With PET-MAD-S 1.6 (machine-learned potential), we obtain for La₂Ag₄InGa (space group R3̄m, rhombohedral) a volume of 22.6 Å3/atom. Calculations on simple cubic Sb (under an applied pressure of 0.5 GPa) with DFT (r2SCAN) yield a volume of 29.2 Å3/atom. In the lab, Sb (Pm-3m) at ambient pressure shows a volume of 31.55 Å³/atom (diffraction). With CHGNet 0.3.0+D3(BJ) (machine-learned potential), we obtain for CdMg₂ZnTe₄ (space group P4̄2m, tetragonal) (ε_[100] = +1%, uniaxial) a volume of 32.1 Å3/atom. Calculations on MgZn₂PAs (space group P3m1, trigonal) with DFT (PBEsol) yield a volume of 17.9 Å3/atom.